First-principles data

Task: estimate the GGA-PBEsol result for KSbSe2 (P4/mbm).
Answer: electronic density of states near the Fermi level (within about 0.2 eV) 0.648 states/eV per atom, C11 36.34 GPa, C12 3.21 GPa, C13 6.52 GPa, C33 85.61 GPa and C44 0.80 GPa

Q: What does vdW-DF-cx give for HgV (P21/m)?
A: The electronic density of states near the Fermi level (within about 0.2 eV) is 1.035 states/eV per atom and the average band velocity magnitude at E_F is 2.729 10⁵ m/s.

Q: What does GGA-PBEsol give for ZnHf3O (Cmcm)?
A: The electronic density of states near the Fermi level (within about 0.2 eV) is 0.595 states/eV per atom.

Q: What does GGA-PBEsol give for Ga2Au2Pd3 (C2/m) (under uniaxial strain of -3% in the [001] direction) (remark: doubtful: the cells may differ in a second way, such as a distortion that only some of them made, so their differences needn't come from the stated change)?
A: The electronic density of states near the Fermi level (within about 0.2 eV) is 0.344 states/eV per atom, the energy relative to the unstrained structure is -1.118 meV per atom and the uniaxial normal stress (compression negative) is -0.467 GPa.

Q: What does GGA-PBEsol give for Al3PtRu2 (P4/mmm) (pressurized to 5 GPa)?
A: The electronic density of states near the Fermi level (within about 0.2 eV) is 0.479 states/eV per atom.

Q: What does r²SCAN give for Co2Ga3 (P-3m1) (+1% uniaxial strain along [0001])?
A: The electronic density of states near the Fermi level (within about 0.2 eV) is 0.808 states/eV per atom, the energy relative to the unstrained structure is 1.070 meV per atom and the uniaxial normal stress (compression negative) is 2.805 GPa.

Q: What does WC give for Pt5Y2Si2 (P4/mmm) (remark: doubtful)?
A: The electronic density of states near the Fermi level (within about 0.2 eV) is 0.372 states/eV per atom.

Q: What does r2SCAN+rVV10 give for AsS2 (P-3m1)?
A: The electronic density of states near the Fermi level (within about 0.2 eV) is 0.438 states/eV per atom and the average band velocity magnitude at E_F is 5.022 10⁵ m/s.

Q: What does OFR2 give for Mo2Cr2C3 (C2/m) (-0.75% uniaxial strain along [010])?
A: The electronic density of states near the Fermi level (within about 0.2 eV) is 0.679 states/eV per atom.

Q: What does WC give for Co3Mn (P63/mmc)?
A: The electronic density of states near the Fermi level (within about 0.2 eV) is 1.676 states/eV per atom, the degree of spin polarisation around E_F is -28.17 % and the largest single-site spin moment (m_max) is 2.838 μB.
Measurements on Co0.75Mn0.25 (alloy, Fm-3m) find an ordered moment of 0.6 μB (for Co, average moment).

Q: What does HSE give for In7Cd (Fm-3m) (remark: doubtful)?
A: The electronic density of states near the Fermi level (within about 0.2 eV) is 0.445 states/eV per atom.

Task: estimate the DFT-LDA result for V2Se (P4/nmm) (+2.4% uniaxial strain along [001], other dimensions held).
Answer: electronic density of states near the Fermi level (within about 0.2 eV) 0.866 states/eV per atom

Q: What does PBEsol+SOC give for Au5Ca (P6/mmm) (remark: doubtful)?
A: The electronic density of states near the Fermi level (within about 0.2 eV) is 0.345 states/eV per atom.

Task: estimate the r²SCAN result for TaNbRu2Cu4 (Pmm2) (+2% uniaxial strain along [001], other dimensions held).
Answer: electronic density of states near the Fermi level (within about 0.2 eV) 0.668 states/eV per atom, energy relative to the unstrained structure 3.912 meV per atom and uniaxial normal stress (compression negative) 4.704 GPa

Q: What does DFT-LDA give for SnTaHfS6 (Cm)?
A: The electronic density of states near the Fermi level (within about 0.2 eV) is 0.240 states/eV per atom.

Task: estimate the HSE result for Ga5AlCu2Gd2 (Amm2).
Answer: electronic density of states near the Fermi level (within about 0.2 eV) 0.208 states/eV per atom and largest single-site spin moment (m_max) 7.104 μB

Q: What does optB86b-vdW give for NiAs-type TiTe?
A: The electronic density of states near the Fermi level (within about 0.2 eV) is 0.712 states/eV per atom and the average band velocity magnitude at E_F is 2.048 10⁵ m/s.

Q: What does r2SCAN+SOC give for Ga2Lu (P6/mmm)?
A: The electronic density of states near the Fermi level (within about 0.2 eV) is 0.325 states/eV per atom and the average band velocity magnitude at E_F is 7.832 10⁵ m/s.

Q: What does r2SCAN+D3(BJ) give for ordered Hf0.5Ti0.5Br3 (P-31m) (+4.5% equibiaxial strain in (11-20), other strain components zero) (remark: doubtful: the run may have ended in a false, metastable or unconverged electronic or spin state)?
A: The electronic density of states near the Fermi level (within about 0.2 eV) is 0.746 states/eV per atom, the degree of spin polarisation around E_F is 76.57 %, the largest single-site spin moment (m_max) is 1.046 μB, the energy relative to the unstrained structure is 11.63 meV per atom and the average of the two in-plane principal stresses (tension taken as positive) is 1.336 GPa.

Task: estimate the HSE result for PdTiGe (P-62m) (under uniaxial strain of +1.6% in the [0001] direction).
Answer: electronic density of states near the Fermi level (within about 0.2 eV) 0.265 states/eV per atom, energy relative to the unstrained structure 1.589 meV per atom and uniaxial normal stress (compression negative) 1.929 GPa

Task: estimate the GGA-PBEsol result for Ag3Ni4W (I4/mmm) (fixed WPt4Ag3 cell).
Answer: electronic density of states near the Fermi level (within about 0.2 eV) 0.631 states/eV per atom, C11 115.3 GPa, C12 44.70 GPa, C13 21.54 GPa, C33 0.74 GPa and C44 37.00 GPa

Task: estimate the WC result for Pb2Ag2Y (I4/mmm).
Answer: electronic density of states near the Fermi level (within about 0.2 eV) 0.373 states/eV per atom

Task: estimate the PBEsol+SOC result for L10 FeNi (P4/mmm).
Answer: electronic density of states near the Fermi level (within about 0.2 eV) 0.638 states/eV per atom, largest single-site spin moment (m_max) 2.532 μB and magnitude of the largest atomic orbital magnetic moment 0.046 μB
In experiments on Fe0.5Ni0.5 (alloy, Fm-3m), the ordered moment is 2.6 μB (for Fe, neutron diffraction and magnetometry).

Q: What does r²SCAN give for β-MoB ((100) in-plane biaxial strain of -0.5%)?
A: The electronic density of states near the Fermi level (within about 0.2 eV) is 0.427 states/eV per atom, the average band velocity magnitude at E_F is 5.960 10⁵ m/s, the energy relative to the unstrained structure is 0.992 meV per atom and the average of the two in-plane principal stresses (tension taken as positive) is -3.143 GPa.